Calculated properties

| compound | symmetry | case | functional | remark | result | lab value |
|---|---|---|---|---|---|---|
| Ti2GaN | R-3m | - | LDA | - | average volume per atom 12.4 Å^3/atom | - |
| 1T-PtS2 | P-3m1 | +4.5% shear strain between [11-20] and [0001] | optB86b-vdW | doubtful | harmonic average of the effective mass of holes over crystal directions 0.511 mₑ | - |
| 1T-TiS2 | P-3m1 | +3% shear strain between [1-100] and [11-20] | v2-sregTM | - | density of states within about 0.2 eV of the Fermi energy 0.097 states/eV per atom | - |
| FePdAl2 | P4/mmm | on the lattice of FeNiAl2 | HSE06 | - | calculated electronic band gap 0.00 eV | - |
| CoPSe | P2_1/c | +2.4% biaxial (100) strain at constant perpendicular cell length | r2SCAN | - | calculated min. direct gap 0.708 eV | - |
| Ta4Zr3W | P4/mmm | - | r2SCAN | - | density of states within about 0.2 eV of the Fermi energy 1.514 states/eV per atom | - |
| Mo2Se3Te | R3m | - | HISS | - | calculated min. direct gap 1.171 eV | Mo2Se3Te (alloy, P63/mmc): optical gap = 1.42 eV (1 layer, photoluminescence peak) |
| C12H12Br4CuN2 | P-1 | - | r2SCAN+D3(BJ) | - | average volume per atom 12.1 Å^3/atom | volume = 12.62 Å³/atom (120 K, diffraction) |
| Pb2Hg3SeTe4 | Immm | - | r2SCAN | - | average volume per atom 30.0 Å^3/atom | - |
| Cs2IrBr5 | P4/mmm | - | r2SCAN | - | heat of formation -1.30 eV per atom | - |
| CuInSn | F-43m | - | PET-OMat-S (machine-learned potential) | - | G_Hill 18.84 GPa; polycrystalline Young's modulus (Hill) 51.36 GPa; elastic stiffness constant C11 93.94 GPa; elastic stiffness constant C12 46.84 GPa; elastic stiffness constant C44 16.22 GPa; Poisson's ratio ν_H in the Hill approximation 0.363 | - |
| C2H6Mg | P2_1/c | - | vdW-DF3-opt2 | - | calculated min. direct gap 3.486 eV | - |
| Sr2YScAg4Zn4 | C2/m | - | r2SCAN | - | average volume per atom 22.8 Å^3/atom | - |
| KAlSeTe | P2_1 | - | LDA | - | average electron effective mass 0.24 mₑ | - |
| Pt2Zr2MoWS12 | C2 | - | PBEsol+DMFT | - | maximum dynamically screened moment of a d shell in the paramagnetic state 2.014 μB; largest instantaneous d-shell magnetic moment 2.501 μB | - |
| orthorhombic perovskite CaZrO3 | - | under uniaxial strain of -0.8% in the [010] direction | r2SCAN | - | a 5.789 angstrom; b lattice parameter 7.958 angstrom; c 5.600 angstrom; ρ_calc 4.616 g/cm3; average distance from each atom to its closest neighbor 2.144 angstrom; distance from oxygen to the closest atom in its first coordination shell 2.094 angstrom | CaZrO3 (Pnma): a = 5.761, b = 8.021, c = 5.594 Å (on the paper's own axes); unstrained CaZrO3 (perovskite type, Pnma): density = 4.621 g/cm³ (X-ray cell volume) |
| LiMgPdPb | F-43m | - | AM05 | - | density of states within about 0.2 eV of the Fermi energy 0.274 states/eV per atom; average v_F 9.491 10⁵ m/s | - |
| Ni2MnFe | Pmm2 | - | PBEsol | - | density of states within about 0.4 eV of the Fermi energy 1.214 states/eV per atom; spin polarization near the Fermi level 20.73 %; highest Γ-point phonon frequency of the simulation cell 309.4 cm^-1; maximum local spin moment 2.510 μB; ΔE vs. Pmmm order 57.49 meV/atom | - |
| Pt2PdSe6 | P-31m | - | r2SCAN+D3(BJ) | - | a 6.487 angstrom; c 5.023 angstrom; ρ_calc 8.804 g/cm3; average distance from each atom to its closest neighbor 2.513 angstrom; distance from platinum to the closest atom in its first coordination shell 2.511 angstrom; first-shell Pt bond distance (max.) 2.511 angstrom | - |
| Ca2Nb2O7 | C2/m | - | HSE06 | - | average volume per atom 16.0 Å^3/atom | Ca2Nb2O7 (Pna21): volume = 12.73 Å³/atom (293 K, diffraction) |
| PbHgZnTe3 | I4mm | - | PBEsol | - | average volume per atom 27.9 Å^3/atom | - |
| PSeF3 | Pmn2_1 | external pressure of 8 GPa | rev-vdW-DF2 | - | harmonic average of the effective mass of holes over crystal directions 1.047 mₑ | - |
| weberite-type Gd3NbO7 | C222_1 | external pressure of 5 GPa | PBEsol | - | net magnetic moment μ 1.91 μB/atom | - |
| Ga4C2SSe | I-4 | lattice fixed to that of Al4C2SSe | HSE06 | - | calculated electronic band gap 2.18 eV | - |